As measured, unstrained SiC (3C, F-43m) has a band gap of 2.23 eV (298 K, indirect). DFT-HSE06 gives 3C-carborundum (+2% isotropic strain within the (111) plane) a computed band-gap energy of 2.25 eV.
DFT-PBEsol gives O5SnW (space group Amm2, #38) (remark: doubtful: the gap is so narrow that the bands may be crossed or inverted) a computed band-gap energy of 0.03 eV.
r²SCAN+rVV10 gives Cs2GeI6Pb (space group Fm-3m, #225) a computed band-gap energy of 1.01 eV.
DFT-PBEsol gives YAgZnP2 (space group P3m1) (on the lattice of LaAgZnP2) a computed band-gap energy of 0.48 eV.
DFT-PBE predicts that CrN (chromium(III) nitride) (space group Fm-3m, #225) (fixed NbN cell) has a computed band-gap energy of 0.00 eV.
In the lab, Li2ZrTeO6 (R3) shows a band gap of 4.06 eV. PBE0 gives Li2ZrTeO6 (space group R3) a computed band-gap energy of 5.32 eV.
Experimentally, NaBr (Fm-3m) at ambient pressure has an optical gap of 6.7 eV (lowest absorption peak). GW (G0W0@PBE) predicts that rock-salt sodium bromide (space group Fm-3m, #225) (2 GPa) has a computed band-gap energy of 6.65 eV.
DFT-PBEsol gives CoFeGeV (space group F-43m, #216) (uniaxial strain ∥ [111]: -1.5%) a computed band-gap energy of 0.00 eV.
DFT (LDA) predicts that Ag2MgSc (space group Fm-3m, #225) has a computed band-gap energy of 0.00 eV.
DFT-r2SCAN gives As2MnNb (space group P-3m1, #164) (+2% isotropic strain within the (0001) plane) a computed band-gap energy of 0.00 eV.
HSE06@PBE predicts that Au6Cs4S5 (space group P31m, #157) (uniaxial [11-20] strain of -1.5%, laterally clamped) has a computed band-gap energy of 3.11 eV.
DFT-HSE06 gives Si7Sn (space group Amm2, #38) a computed band-gap energy of 0.74 eV.